Calculated properties

monoclinic In2SnBr2I2 [#12], (001) surface plane, 15.0 Å thick film / PBEsol / ionization energy 4.6 eV
LuPO4 [P4/nbm] / DD-PBE0 / computed energy band gap 7.3 eV [lab value: LuPO4 (I41/amd): optical gap = 8.6 eV (host exciton creation energy)]
hexagonal Mg7Y3Ru [#194], ruthenium-site nickel, substituted fraction x = 1/4 / r2SCAN / substitutional energy 0.3 eV
trigonal Sc2Se3 [#164], ultrathin sheet, 2-layer / HSE06+D3 / ionization energy 7.0 eV
monoclinic Ca2PtAu [#11], (110) surface plane, 10.2 Å thick film / PBEsol / surface energy γ 1.1 J/m^2
trigonal Ti2Ru3Ga [#164], neutral titanium-on-ruthenium antisite defect (next to 1 Ga, 6 Ru and 7 Ti), 36-atom supercell, elemental reference states / SOGGA (remark: doubtful: it includes the strain energy of another functional's geometry) / formation enthalpy 0.8 eV
monoclinic VIr2Te6 [#12] / r2SCAN / formation energy from the elements -0.4 eV atom⁻¹
tetragonal BaBi4O6Br2 [#139], oxygen-site nitrogen (next to 2 Bi), substituted fraction x = 1/12 / r2SCAN+D3(BJ) / N(E) within ~0.4 eV of E_F 0.148 states/eV per atom
TiTa2Se4 [C2/m], (010) surface, 8.5 Å film / HISS / largest atomic spin magnetic moment 1.579 μ_B
cubic Rb2NaRuF6 [#225], (110) surface plane, 9.0 Å thick film / PBEsol / surface energy γ 0.4 J/m^2
Nb2Cu, thin film exposing the (001) face, ~9 Å thick, outermost Nb replaced by Cr / LDA / computed energy band gap 0.0 eV
hexagonal InAu2Sb [#187], neutral gold-on-indium antisite defect, 32-atom supercell, elemental reference states / PET-OMat-S (machine-learned potential) / formation enthalpy 0.8 eV